Simulation summary

At the PBEsol+U+D3(BJ) level, NaSrCuF6 (P312) shows a largest local magnetic moment (spin contribution) of 1.128 Bohr magnetons.
At the HSE06 level, Zr2V3W (R-3m) shows a density of states within about 0.4 eV of the Fermi energy of 0.990 states/eV per atom, a G$_{Hill}$ of 32.75 GPa, a Young's modulus (Voigt–Reuss–Hill average) of 92.48 GPa, a c$_{11}$ of 228.2 GPa, a c$_{12}$ of 144.5 GPa and a c$_{13}$ of 137.2 GPa.
According to PBEsol, a thin (0001)-oriented layer of germanium nitride (Ge$_{3}$N$_{4}$) (about 8 Å thick, with Sb for the outermost N) has an electron affinity of 4.44 eV.
According to r2SCAN, the neutral $\mathrm{V_{Ga}}$ defect (next to 1 N) in monoclinic Ga$_{5}$AlN$_{3}$P$_{3}$ (Cm, No. 8) (36-atom cell) (remark: doubtful: the result may have an error that comes from the set-up or the analysis) has a mean outward relaxation of the nearest neighbours around the defect of 0.309 Å.
According to LDA, the $\mathrm{Cl_{Te}}$ defect in zincblende mercury telluride (1 in 16) (remark: doubtful) has a substitution energy of -0.07 eV.
According to PET-MAD-S 1.6 (machine-learned potential), Ti4N (Pm-3m) has a G$_{Hill}$ of 63.97 GPa, a Young's modulus (Voigt–Reuss–Hill average) of 168.9 GPa, a c$_{11}$ of 238.1 GPa, a c$_{12}$ of 116.5 GPa, a c$_{44}$ of 66.16 GPa and a Poisson's ratio ν$_{H}$ in the Hill approximation of 0.321.
At the r2SCAN level, trigonal BaYCu$_{2}$Ge$_{2}$ (P-3m1, No. 164) shows a density of states within about 0.4 eV of the Fermi energy of 0.415 states/eV per atom.
At the r2SCAN+rVV10+SOC level, the neutral $\mathrm{Mg_{Sn}}$ defect in tetragonal MgAu$_{2}$Sn (P4/mmm, No. 123) (32-atom cell, from the pure elements) (remark: doubtful: it includes the strain energy of another functional's geometry) shows an E$_{f}$ of -0.93 eV.
At the r2SCAN0 level, the $\mathrm{Pb_{Sn}}$ defect in 1T-tin diselenide (1 in 9) (remark: doubtful) shows a calculated largest gap near E$_{F}$ of 1.550 eV and a calculated HOMO-LUMO gap of 1.550 eV. In experiments on SnSe2 (P-3m1), the band gap is 1.03 eV (n-type).
At the r2SCAN level, HfNiPdSn (F-43m) shows a density of states within about 0.4 eV of the Fermi energy of 0.448 states/eV per atom and an energy relative to the composition-weighted average of HfPd$_{2}$Sn and HfNi$_{2}$Sn in their Fm-3m forms of 38.69 meV per atom.
According to r2SCAN, a free-standing 2D crystal of hexagonal AlB$_{2}$N$_{3}$ (P6$_{3}$/mcm, No. 193) (3 layers) has an electron affinity of 1.64 eV.
At the MACE-MPA-0 (machine-learned potential) level, Sn substituting for In (11-fold site) in PdIn2 (C2/m) (1 in 24) shows a substitution energy of -0.08 eV.
At the HSE06 level, vanadium on the Ta site (site 1 of 3) in monoclinic Ta$_{5}$In (C2/m, No. 12) (1 in 20) shows a density of states within about 0.4 eV of the Fermi energy of 0.604 states/eV per atom.
At the r2SCAN level, tetragonal Y$_{4}$Ru$_{3}$Ni(100) surface (I4/mmm, No. 139) (11.9 Å film) shows a γ$_{surf}$ of 1.61 J/m².
At the r2SCAN level, a thin (0001)-oriented layer of Ta$_{2}$Nb$_{5}$ (about 13 Å thick ({111} on the underlying cubic axes), with V for the outermost Ta) shows a net magnetization of 0.33 μ_B/atom.
According to PET-OMat-S (machine-learned potential), the $\mathrm{Ir_{Co}}$ defect in orthorhombic CoGaGe (Pnma, No. 62) (1 in 8) has a substitution energy of 0.06 eV.
At the PBEsol level, the (010) surface of Cs2Li3I5 (C2/m) (7.0 Å film) shows a γ$_{surf}$ of 0.16 J/m².
According to HSE06, tetragonal Co$_{2}$AgAl$_{3}$(110) surface (P4/mmm, No. 123) (6.0 Å film) has an E$_{vac}$ − E$_{F}$ of 4.61 eV.
According to PBEsol, the neutral $\mathrm{V_{As}}$ defect (6-fold site) in orthorhombic K$_{7}$TaAs$_{4}$ (Pmn2$_{1}$, No. 31) (24-atom cell) has a net spin magnetisation per cell of 1 Bohr magnetons and a largest local magnetic moment (spin contribution) of 0.148 Bohr magnetons.
At the r2SCAN level, orthorhombic CdSnHg$_{2}$Se$_{4}$ (Pmn2$_{1}$, No. 31) (remark: doubtful) shows a harmonic average of the effective mass of holes over crystal directions of 0.792 m_0.
At the HSE06 level, orthorhombic ordered Ba$_{0.5}$Sr$_{1.5}$MgS$_{2}$Br$_{2}$ (Amm2, No. 38) shows an enthalpy of formation of -2.06 eV atom⁻¹.
According to SOGGA, the $\mathrm{Zn_{Si}}$ defect (next to 6 Ca and 3 Sr) in trigonal SrCaSi (P31m, No. 157) (1 in 9) has a net spin magnetisation per cell of 1.996 Bohr magnetons and a largest local magnetic moment (spin contribution) of 0.136 Bohr magnetons.
At the HSE06 level, the (100) surface of CsNaTe (P4/nmm) (10.5 Å film) shows a mean NN distance of 3.268 Å, a film thickness (nucleus to nucleus) of 8.068 Å and a shortest interatomic distance of 2.995 Å.
At the r2SCAN+D3(BJ) level, rhombohedral Sb$_{2}$Se$_{2}$Te (R3m, No. 160) shows an a of 4.112 Å and a c of 29.57 Å. In experiments on it, a = 4.112, c = 29.495 Å (diffraction).
At the r2SCAN+D4 level, monoclinic Ag$_{2}$TeSO$_{6}$ (Cm, No. 8) (remark: doubtful: it includes the strain energy of another functional's geometry) shows an energy relative to the composition-weighted average of AgSO$_{3}$ and AgTeO$_{3}$ in their C2/m forms of 11.99 meV per atom.
According to HSE06, orthorhombic LuFeO$_{3}$(001) surface (Pnma, No. 62) (10.1 Å film) has an IP of 5.57 eV.
According to PBEsol, hexagonal ScPtNiGa (P6$_{3}$mc, No. 186) has a c$_{33}$ of 222.5 GPa, a c$_{44}$ of 49.05 GPa, a Poisson's ratio ν$_{H}$ in the Hill approximation of 0.357, a speed of sound (longitudinal, polycrystalline) of 4.626 km s⁻¹, an isotropic aggregate V$_{S}$ of 2.182 km s⁻¹ and a Θ$_{D}$ (elastic) of 293.6 K.
According to vdW-DF2, the (110) surface of WTi3Mo2C6 (C2/m) (8.6 Å film) has an E$_{vac}$ − E$_{F}$ of 4.37 eV.
According to r2SCAN, monoclinic Zr$_{4}$NiSi$_{4}$ (C2/m, No. 12) (remark: doubtful: the average over energy may be far from the value at the Fermi level itself, and can even change the other way) has a density of states within about 0.4 eV of the Fermi energy of 0.446 states/eV per atom.
According to HSE06, orthorhombic ordered FrBr$_{0.8}$I$_{0.2}$(100) surface (Immm, No. 71) (7.9 Å film) has a calculated band gap of 4.06 eV.
According to MS-B86bl, the neutral $\mathrm{Se_{i}}$ defect in rhombohedral Pd$_{3}$Se$_{2}$ (R32, No. 155) (45-atom cell) has a density of states within about 0.4 eV of the Fermi energy of 0.427 states/eV per atom.
At the PBEsol level, P substituting for As in ZnIn2SnAs4 (I-42m) (1 in 16) shows a substitution energy of -0.02 eV.